Simulation summary

DFT-PBEsol predicts that a neutral N monovacancy (V_{N}) (site 2 of 4) in monoclinic hafnium titanium nitride HfTiN2 (space group P2/m) (24-atom simulation cell) has a mean outward shift of the defect site's first shell of neighbours of 0.056 Å and a largest shift of a host atom of 0.097 Å.
DFT-PBEsol gives monoclinic lithium vanadium oxide LiVO3 (space group C2/c) a volume of 15 Å³/atom.
DFT-r2SCAN predicts that orthorhombic cobalt copper germanide CoCuGe2 (space group Pmn21) has a calculated band gap of 0.0 eV.
DFT-PBE gives delta-WN (11-20) (space group P-6m2) (7.2 Å thin film) a surface energy of 1.8 J/m2.
r²SCAN+rVV10+SOC gives trigonal AuCuSn2 intermetallic (space group P-3m1) a calculated band gap of 0.0 eV.
DFT-PBEsol predicts that orthorhombic Ni2Ti2GeSi (space group Pmn21) has a density of states within about 0.4 eV of the Fermi level of 0.509 states/eV per atom.
In the lab, CdSb (Pbca) shows a volume of 28.46 Å³/atom (diffraction). DFT-r2SCAN gives orthorhombic cadmium antimonide CdSb (space group Pbca) a volume of 29 Å³/atom.
DFT (LDA) predicts that a neutral interstitial N atom (N_{i}) in cubic LiIn intermetallic (space group Pm-3m) (32-atom simulation cell) has a density of states within about 0.4 eV of the Fermi level of 0.301 states/eV per atom.
rev-vdW-DF2 gives a neutral Al monovacancy (V_{Al}) (next to 1 As, 2 P and 1 Sb) in triclinic Al5PAs3Sb (space group P1) (30-atom host supercell, chemical potentials taken from the elemental phases) (remark: doubtful: it includes the strain energy of another functional's geometry) a defect formation energy of 3.5 eV.
DFT (LDA) gives monoclinic GaAlIn3N2As3 (space group Cm) an energy of mixing from In3Al2N2As3 and In3Ga2N2As3 in the Cm structure of -12.79 meV/atom.
DFT-PBE gives a Ge-for-P substitution (Ge_{P}) (site 1 of 3) in rhombohedral Ga2In2P3As (space group R3m) (16.7% Ge doping) a lattice constant a of 4.096 Å, a lattice constant c of 40.96 Å, a mean distance from the doped site to its 4 nearest neighbours of 2.571 Å and a change in volume per atom of 1.732 %.
In experiments on AlLaO3 (R-3c), the formation enthalpy is -3588 kJ/mol for La2Al2O6, or -3.7185 eV/atom (298 K). LAK predicts that rhombohedral AlLaO3 (space group R-3c) has an energy of formation of -3.7 eV/atom.
r²SCAN+rVV10 predicts that N substituting for C (site 1 of 3) in HfTa4C5 (space group R-3m) (20% N) has a density of states within about 0.4 eV of the Fermi level of 0.267 states/eV per atom.
PET-OMat-S (machine-learned potential) predicts that the (0001) surface of InGaO3 (space group R-3) (14.3 Å film) has a surface energy of 1.0 J/m2.
AM05 predicts that a Br-for-Te substitution (Br_{Te}) in rock-salt LaTe (space group Fm-3m) (1/16 substitution) has a density of states within about 0.4 eV of the Fermi level of 0.697 states/eV per atom.
SevenNet-l3i5 (machine-learned potential) predicts that La3LuO6 (space group Cm) (remark: doubtful: the cell is unstable against strain in DFT) has a bulk modulus of 83 GPa.